Simulation summary

The (100) surface of KAgF5 (C2/m) (8.5 Å film) was studied in HSE06, where its calculated band gap equals 0.00 eV.

Within HISS+SOC, a (100) slab of CoRuLaB2 (I-4m2) (t_film = 9.4 Å) is found to have a calculated band gap of 0.00 eV.

Within HSE06+D3, a two-dimensional crystal of ZrSe2 (P63mc) (1L) is found to have a calculated band gap of 1.20 eV. Experiment gives ZrSe2 (P-3m1) a band gap of 1.1 eV (film, doped, 1 layer, 300 K, ARPES).

Within GW (G0W0 from r²SCAN), Sr3SeS2 (P-3m1) is found to have a calculated band gap of 3.76 eV.

Within HSEsol, a (101) film of NbPd (about 9 Å thick ({111} on the underlying cubic axes)) is found to have a calculated band gap of 0.00 eV.

The (100) surface of Ag2SiSe3 (Cmc21) (12.0 Å film) was studied in HSE06, where its calculated band gap equals 2.14 eV.

The (100) surface of Fe3N2 (Pnma) (11.4 Å film) was studied in HISS, where its calculated band gap equals 0.00 eV.

A (100) slab of Zn2CdSSe2 (I-4m2) (t_film = 6.0 Å) was studied in PBEsol, where its calculated band gap equals 1.62 eV.

Within HSE06, ordered AgTa0.5Nb0.5O3 (P4/mmm) is found to have a calculated band gap of 3.07 eV.

Within r²SCAN+SOC, IrKS2 (P-3m1) is found to have a calculated band gap of 1.59 eV.

A (100) slab of ordered Mg0.2Cd0.4Hg0.4Te (Imm2) (t_film = 9.2 Å) was studied in vdW-DF-C09, where its calculated band gap equals 1.32 eV.

Within SCAN+rVV10, Pb2OF2 (P42/nmc) is found to have a calculated band gap of 3.17 eV.

Cu2MoBr6 (R-3) was studied in PBEsol+SOC, where its calculated band gap equals 0.00 eV.

La5NS4 (R-3m) was studied in HSE06, where its calculated band gap equals 0.00 eV.

Within HISS, TlEr (Pm-3m) is found to have a calculated band gap of 0.00 eV.

Within HSE03, the (100) surface of Rb4OBr2 (I4/mmm) (13.5 Å film) is found to have a calculated band gap of 1.36 eV.

Within r²SCAN, a (110) slab of Bi2In3Sr2 (C2/m) (t_film = 4.7 Å) is found to have a calculated band gap of 0.00 eV.

TiTa3C3Si (Cm) was studied in WC, where its calculated band gap equals 0.00 eV.

A (10-10) slab of Sn2In3NiY3 (P-62m) (t_film = 13.0 Å) was studied in mBEEF, where its calculated band gap equals 0.00 eV.

A (010) slab of ordered Mg0.5Cd0.5Te (Cm) (t_film = 9.2 Å) was studied in HSE06, where its calculated band gap equals 2.77 eV.

A (110) slab of AlCuFeTi (F-43m) (t_film = 4.1 Å) was studied in LDA, where its calculated band gap equals 0.00 eV.

beta-AlAgO2 was studied in HISS+SOC, where its calculated band gap equals 3.20 eV. As measured, it has a band gap of 2.83 eV.

WFr2OCl5 (I4mm) was studied in HSE06, where its calculated band gap equals 0.00 eV.

Within HSEsol, a (100) slab of InMg2Ba6 (Fmmm) (t_film = 12.1 Å) is found to have a calculated band gap of 0.00 eV.

Ni4PdFe (C2/m) was studied in optPBE-vdW, where its calculated band gap equals 0.00 eV.

Ag5Pt3Ni (Imm2) was studied in PBEsol+DMFT, where its calculated band gap equals 0.00 eV.

Within HSE06@PBE, ε-InSe (P-6m2) is found to have a calculated band gap of 1.02 eV. As measured, it has a band gap of 1.31 eV (4 K, near-band-edge photoluminescence peak).

A (010) slab of FeLa2Ge4 (Amm2) (t_film = 8.7 Å) was studied in PBEsol+DMFT, where its calculated band gap equals 0.00 eV.

The (010) surface of Ga2AlP3 (Cc) (11.6 Å film) was studied in HSE06, where its calculated band gap equals 1.87 eV.

Within HSE06, a (100) slab of Fe2YBSi (I4mm) (t_film = 7.4 Å) is found to have a calculated band gap of 0.00 eV.

TiAl5 (Cmmm) was studied in HSE06, where its calculated band gap equals 0.00 eV.

ordered GaSe0.75S0.25 (C2/m) was studied in r²SCAN+D3(BJ), where its calculated band gap equals 1.62 eV.